First-principles data

## Rh5Cd [No. 123], uniaxial strain ε = +1.2% along [110]
r²SCAN results
atomic volume: 15 Å^3/atom

## Cd2Be2S3Se [No. 38]
PET-OMAD-S (machine-learned potential) results
atomic volume: 20 Å^3/atom

## ZnGa4P4S [No. 160], +1% biaxial strain parallel to (11-20)
MACE-MPA-0 (machine-learned potential) results
atomic volume: 21 Å^3/atom

## rhombohedral BiAlO3 [No. 161]
TM results
atomic volume: 11 Å^3/atom

## NbMoW10 [No. 2]
r²SCAN results
atomic volume: 16 Å^3/atom

## Mg2Zn3CdSe4Te2 [No. 8]
HSE06 results
atomic volume: 27 Å^3/atom

## MoIr2Cu [No. 123]
rev-vdW-DF2 results
atomic volume: 14 Å^3/atom

## Li2BiAsO6 [No. 5]
HSE06 results
atomic volume: 11 Å^3/atom

## Al4PAs3 [No. 121]
PBEsol results
atomic volume: 22 Å^3/atom

## Mg5CdO6 [No. 38]
PET-MAD-S 1.6+D3(BJ) (machine-learned potential) results
atomic volume: 12 Å^3/atom

## B2 RuAl [Pm-3m], -1.5% uniaxial strain along [111]
HSE06 results
atomic volume: 13 Å^3/atom
experiment: unstrained RuAl (Pm-3m): volume = 13.39 Å³/atom (diffraction)

## SiSn [No. 186]
HSE06 results
atomic volume: 27 Å^3/atom